Computed values

ordered Ge0.5Sn0.5Cl2, two-dimensional structure, with the lattice vectors of CdSnCl4 by PBE → ionization potential (IP) 6.9 eV
Al11Cd (space group Amm2, no. 38) by PET-OMat-S (machine-learned potential) (remark: without LO-TO splitting) → highest optical phonon frequency at Γ 299 cm⁻¹
W (wolfram) (space group Im-3m, no. 229) by PBE → N(E) within ~0.2 eV of E_F 0.457 states/eV per atom, mean Fermi speed 8.031 10⁵ m/s, G_VRH 150.1 GPa, isotropic Young's modulus in the Voigt–Reuss–Hill (VRH) scheme 387.3 GPa, elastic tensor component C11 518.5 GPa, elastic tensor component C12 201.7 GPa [lab value: shear modulus 161 GPa (bcc), Young's modulus 411 GPa (bcc), C11 502 GPa (single crystal, 298 K), C12 204.5 GPa (single crystal, 298 K)]
Cu2TlSe2 (space group I4/mmm), +3% uniaxial strain along [100] by PBEsol → volume per atom 20 Å³/atom
AgMn3O4 (space group R-3c, no. 167) by PBE+U → total magnetic moment per atom 0.0 μB per atom
zinc-blende gallium mononitride, ε_biax = -0.75% in the (001) plane by HSE06@PBE → calculated energy gap 2.8 eV [lab value: unstrained GaN (zincblende, F-43m): band gap 3.3 eV (0 K, direct)]
ordered Sc0.5In0.5N (space group Pna2_1, no. 33) by PBEsol → electron effective mass 0.49 m_e
ZnCdC2O6 (space group R-3) by PBEsol → volume per atom 10 Å³/atom
BiSb (bismuth antimonide) (space group P4/mmm, no. 123), initial structure: P4/mmm by PET-OMat-S (machine-learned potential) → volume per atom 33 Å³/atom
ordered In2S2.5Se0.5 (space group C2, no. 5), -0.5% [100] uniaxial strain by LDA → calculated minimum direct band gap 0.341 eV
CoGePtSi (space group Pm, no. 6) by PBEsol → volume per atom 14 Å³/atom
InGaAl8P10 (space group Cm) by PET-MAD-S 1.6 (machine-learned potential) (remark: without LO-TO splitting) → highest optical phonon frequency at Γ 463 cm⁻¹
SbAs7 (space group Pm), +1.5% biaxial strain in the (100) plane by PBE+D3 (remark: doubtful) → N(E) within ~0.2 eV of E_F 0.097 states/eV per atom
Ga2InN3 (space group Cm, no. 8) by GFN1-xTB (tight binding) → volume per atom 14 Å³/atom
ZrTe5 (zirconium pentatelluride), two-dimensional structure, under an in-plane biaxial strain of +1.6% by r2SCAN → strain energy E_s 4.857 meV/atom, average in-plane stress σ_2D (+ tensile, − compressive) 1.028 N/m
ordered Ti0.5Zr0.5SSe, two-dimensional structure by PBE → calculated energy gap 0.0 eV
Mn5O8 (space group C2/m, no. 12), -1.2% [010] uniaxial strain by PBEsol (remark: doubtful: this method may have relaxed the cell to another structure than the given one) → longest O bond length in the first coordination shell 2.075 Å, average lateral strain 0.306 %
Si4TiW (space group F222, no. 22) by PBE → heat of formation -0.4 eV/atom
AlB3N2P2 (space group P3m1, no. 156), (0001) biaxial strain, ε_∥ = +2.4%, ε_⊥ = 0 by r2SCAN → N(E) within ~0.2 eV of E_F 0.173 states/eV per atom
Al6As2PSb3 (space group P31m, no. 157) by PBE (remark: without LO-TO splitting) → highest optical phonon frequency at Γ 389 cm⁻¹
CrMoN2 (space group Cm) by r2SCAN → N(E) within ~0.2 eV of E_F 0.525 states/eV per atom, mean Fermi speed 3.945 10⁵ m/s
stannite-type CuGaS4Zn2, +0.75% [001] uniaxial strain by PET-OMat-S (machine-learned potential) → volume per atom 20 Å³/atom [lab value: unstrained CuGaS4Zn2 (I-42m): volume 19.03 Å³/atom (299 K, diffraction)]
Pb4SSe3 (space group P4/mmm), -1.5% uniaxial strain along [001] by PBE (remark: without LO-TO splitting) → highest optical phonon frequency at Γ 181 cm⁻¹
cubic GeO3Ti by vdW-DF-cx → incompressibility 194 GPa
LaS (lanthanum monosulphide) (space group Fm-3m, no. 225), with the lattice vectors of LaSe by PBEsol → N(E) within ~0.2 eV of E_F 0.627 states/eV per atom, mean Fermi speed 6.489 10⁵ m/s
GeO6SrTi2 (space group P4/mmm, no. 123) by PBEsol → elastic tensor component C33 347.9 GPa, elastic tensor component C44 82.24 GPa
BN (boron nitride) (space group F-43m, no. 216) by HSE06 → calculated minimum direct band gap 10.61 eV [lab value: BN (hexagonal (layered), P63/mmc): smallest direct gap 6.42 eV (film, 300 K, photocurrent excitation spectroscopy)]
TaVNb2O10 (space group Cm), at 2.5 GPa by HSE06 (remark: doubtful: the cells may differ in a second way, such as a distortion that only some of them made, so their differences needn't come from the stated change) → calculated minimum direct band gap 2.324 eV
Al2GaN3 (space group Cm, no. 8), ordered Cm structure with 44% unlike-atom pairs by PBE → volume per atom 11 Å³/atom
W4S5Se3 (space group Pm), Pm order with 25% unlike pairs by r²SCAN+rVV10 (remark: doubtful: it includes the strain energy of another functional's geometry) → energy relative to the Pm ordering with 45% unlike pairs 4.493 meV/atom
Cu4NbTi (space group Amm2, no. 38), ε_biax = -1% in the (001) plane by r2SCAN → volume per atom 13 Å³/atom
HfZrNbN3 (space group I4mm), +1% biaxial strain in the (110) plane by LDA → calculated energy gap 0.0 eV